Crystal, Symmetry, Case, Method, Remark, Result, measured
ordered W0.5Mo0.5SeTe, No. 156, "neutral Te on the Se site (next to 3 Mo), 24 atoms per supercell, pure elements as reference", SevenNet-0+D3(BJ) (machine-learned potential), -, defect formation enthalpy ΔHf 0.50 eV, -
ordered Ga0.25Al0.75As(11-20) surface, No. 164, d_slab = 5.6 Å, PBE, -, ionization potential (IP) 5.01 eV, -
C-type Lu2Si2O7(110) surface, -, d_slab = 10.6 Å, r2SCAN, doubtful: it includes the strain energy of another functional's geometry, surface energy γ 1.16 J m⁻², -
ramsdellite MnO2, Pnma, "(100) surface, 4.5 Å film", LDA, not the ground state, ionization potential (IP) 6.53 eV, -
ordered GaSb0.25As0.75, No. 215, -, PBE, -, cell volume per atom 25.3 Å3/atom, -
CrCl3, -, nanosheet, PBEsol, -, ionization potential (IP) 6.47 eV, -
HfWN2, No. 25, "C-on-N substitution (next to 4 Hf and 2 W), on 1 of 16 sublattice sites", optB88-vdW, doubtful, electronic density of states near the Fermi level (within about 0.4 eV) 0.134 states/eV per atom, -
Sn5SiGe6, No. 157, -, LDA, -, ΔH_mix relative to SiGe (P63mc) and SnGe (P63mc) 8.21 meV atom⁻¹, -
NaNO2, Imm2, "(110) surface, 15.2 Å film", PBEsol, -, ionization potential (IP) 5.67 eV, -
GaAl2P3, Imm2, "(100) surface, 5.8 Å film", WC, -, ionization potential (IP) 5.58 eV, -
ordered Si0.5Ge0.5, No. 186, "Bi-on-Ge substitution (site 1 of 2), on 1 of 16 sublattice sites", r2SCAN, doubtful: it includes the strain energy of another functional's geometry, substitution energy E_sub 1.68 eV, -
MgFe2O4, I41/amd, "neutral Fe-on-Mg antisite, 28-atom cell", PBEsol, -, average displacement of first-nearest-neighbor atoms away from the defect site -0.082 Å; maximum host-atom displacement 0.114 Å, -
monoclinic HfO2(001) surface, No. 14, d_slab = 7.9 Å, PBE, -, ionization potential (IP) 7.16 eV, -
Hg2PBr, No. 160, "neutral Br monovacancy, 28-site supercell", PBE, -, electronic density of states near the Fermi level (within about 0.4 eV) 0.172 states/eV per atom, -
CoNiB2, Amm2, "(010) surface, 8.6 Å film", PBE, -, work function 4.87 eV, -
Zr2TiPtSi4, No. 6, "As-on-Si substitution (site 2 of 4), -2% biaxial strain in the (001) plane (indexed on the ordered cell), 6.25% As doping", PBEsol, -, a-axis lattice constant 4.974 Å; unit-cell edge length b 3.655 Å; lattice parameter c 7.139 Å; average nearest-neighbor distance at the 9-coordinate dopant site 2.786 Å; ΔV/V (per-atom volumes) 1.105 %, -
zabuyelite (Li2CO3), C2/c, "(001) surface, 5.8 Å film", HSE06@PBE, -, "calculated direct gap Eg,dir 6.807 eV", "bulk Li2CO3 (C2/c): optical gap 7.5 eV (roughly, between 7.1 and 7.6 eV by the onset's assumed shape, at 295 K, by reflection electron energy loss spectroscopy)"
ordered Mg0.5Zn0.5O(11-20) surface, No. 156, d_slab = 9.9 Å, PBE0@PBE, -, calculated bandgap 4.51 eV, "Mg0.5Zn0.5O (alloy, P63mc): band gap 4.5 eV (film)"
Sc5InN6, No. 12, "neutral N monovacancy (next to 2 In and 4 Sc), 36-site supercell", PBEsol, -, average displacement of first-nearest-neighbor atoms away from the defect site 0.045 Å; maximum host-atom displacement 0.130 Å, -
orthorhombic ZnGeN2, Pna21, "(100) surface, 13.8 Å film", PBE, -, surface energy γ 1.53 J m⁻², -
orthorhombic PtSi(010) surface, No. 62, d_slab = 5.5 Å, PW91, -, work function 4.87 eV, PtSi (Pnma): work function 5.4 eV (approximate mid-value of reported values)
Pt3Au, C2/c, -, PBEsol, -, minimum atomic pair distance r_min 2.753 Å, -
TiMoAl6, C2/m, "V substituting for Mo, 1 in 6", r2SCAN, -, substitution energy E_sub 0.12 eV, -
cubic double perovskite Ba2MgWO6, -, "neutral Ba monovacancy, 30 atoms per supercell, pure elements as reference", PBE, -, defect formation enthalpy ΔHf 8.56 eV, -